At the PET-OMAD-S (machine-learned potential) level, orthorhombic Ru3OsAl8 (#71) shows a transverse speed of sound in a polycrystal of 3.934 km/s and an elastic Debye temperature of 542.5 K.
According to DFT (PBEsol), hexagonal close-packed Li has a lattice constant a of 3.052 Å, a lattice constant c of 4.972 Å, a density of 0.575 g/cm³ and a mean distance to the nearest neighbour of 3.047 Å. Experimentally, it has a = 3.111 Å (β (A3, hcp), below 78 K) and a density of 0.544 g/cm³ (hcp, 78 K, X-ray diffraction).
At the DFT (r2SCAN) level, B2 IrAl (biaxially strained by -1.5% in the (001) plane, cell otherwise fixed) shows a resistivity at 300 K of 3 μΩ cm.
At the BLYP level, AlN shows an electron effective mass of 0.31 m_e.
According to DFT (PBEsol), marcasite FeS2 (#58) has a hole mass (harmonic mean over directions) of 0.762 m_e.
At the DFT (PBE) level, tetragonal B3N2P (#119) shows a bulk modulus of 263 GPa.
According to HSE06@PBE, tetragonal ordered Ga0.25Al0.75N (#121) (-1.5% biaxial strain parallel to (100)) has a calculated smallest direct gap of 4.592 eV. In experiments on Ga0.25Al0.75N (alloy, wurtzite, P63mc), the band gap is 5.25 eV (film, 300 K, deep-UV photoluminescence).
According to PET-OMAD-S (machine-learned potential), zinc-blende GaSb (F-43m) has a bulk modulus of 48 GPa. Measurements on it find a bulk modulus of 57 GPa.
At the PET-MAD-S 1.6 (machine-learned potential) level, trigonal SrMg2N2 (#164) (-0.8% [11-20] uniaxial strain) shows an energy relative to the unstrained cell of 0.508 meV/atom and a uniaxial stress, positive in tension of -1.386 GPa.
According to DFT (PBEsol), tetragonal ordered Cd0.5Hg0.5Te (#115) has a shear modulus (Hill average) of 13.56 GPa, a Young's modulus (Hill average) of 36.68 GPa, a highest zone-centre vibration of the computed cell of 147.2 cm⁻¹, an energy of mixing from CdTe and HgTe in the F-43m structure of 4.623 meV/atom, a Poisson's ratio (Hill average) of 0.353 and a longitudinal speed of sound in a polycrystal of 2.949 km/s.
According to PBE0@PBE, cubic perovskite LiBaF3 (pressure: 8 GPa) has a calculated band gap of 9.8 eV. As measured, LiBaF3 (Pm-3m) at ambient pressure has an optical gap of 10.08 eV (single crystal, VUV absorption edge).
According to PBE+SOC, AlSb (+1.5% biaxial strain parallel to (001)) has a calculated smallest direct gap of 0.875 eV. Measurements on unstrained AlSb (zincblende, F-43m) find a smallest direct gap of 2.3 eV (0 K, at zone centre).